Simulation summary

HSE06 gives Sc2Ti2O7 (space group C2/m, no. 12) a calculated electronic band gap of 5.5 eV.
DD-r2SCANH predicts that MgB7 (space group Imma, no. 74) has a calculated electronic band gap of 2.3 eV. Experiment gives it a band gap of 1.9 eV (single crystal, UV-vis spectroscopy).
r2SCAN+U predicts that ScV3O9 (space group C2/c) has a net spin moment of 0.0 μ_B/atom.
HSE06 predicts that Cu3SnP7 (space group P21/m) has a valence band complexity factor Nv*K* from HSE06 of 2.4, a smallest principal hole effective mass (HSE06) of 0.30 m_e, a largest principal hole effective mass (HSE06) of 1.06 m_e, a smallest HSE06-calculated vertical energy distance from the hole band to the next band near the VB edge of 0.22 eV, an assured HSE06 complexity factor for holes of 2.4 and an assured hole DOS mass mdh calculated with the HSE06 hybrid functional of 1.02 m_e.
r2SCAN+rVV10 predicts that LiGa3As2Se2 (space group P-4m2, no. 115) has a compression modulus of 55 GPa.
r²SCAN gives Sr8Fe3N8(11-1) surface (space group C2/m, no. 12) a work function φ of 2.2 eV.
HSEsol predicts that Cd8Si8Sb15Se (space group C2, no. 5) has an E_f of 0.0 eV per atom.
r2SCAN-L predicts that ZnZrNb2O8 (space group C2/c) (element: O) has a volume coefficient of the mean ¹⁷O shielding constant σ of -2.45 ppm per % and a largest ¹⁷O shielding span Ω of 623 ppm.
r2SCAN+rVV10 predicts that MgH2 (space group Pbca, no. 61) has a net spin moment of 0.0 μ_B/atom.
r²SCAN gives LaAgCdAs2 (space group P3m1, no. 156) a density ρ of 6.95 g/cm3, a decomposition energy ΔEd (compound minus competing phases) of -16 meV/atom and an energy of cohesion of 3.56 eV per atom.
r2SCAN+rVV10 predicts that KNbO3(100) surface (space group Amm2, no. 38) has an E_vac − E_VBM of 4.9 eV.
r2SCAN+D4 gives NbS3 (space group P21/m, no. 11) an E_f of -0.9 eV per atom.
r²SCAN predicts that Ba4Bi3(110) surface (space group I-43d, no. 220) has a surface energy σ of 0.4 J/m2.
r²SCAN predicts that LaTiSbO6 (space group P312) has a density ρ of 5.48 g/cm3, a decomposition energy ΔEd (compound minus competing phases) of 8 meV/atom and an energy of cohesion of 5.98 eV per atom.
HSE06 predicts that RbGdPdO3 (space group C2/m, no. 12) has a calculated electronic band gap of 2.4 eV.
the study of adsorption in HSE06+D4 (starting from r2SCAN's structures) predicts that the (110) surface of MgNiGe2O6 (space group C2/c) has an energy change on hydrogen adsorption using the HSE06 hybrid functional with Grimme's D4 dispersion of 0.65 eV.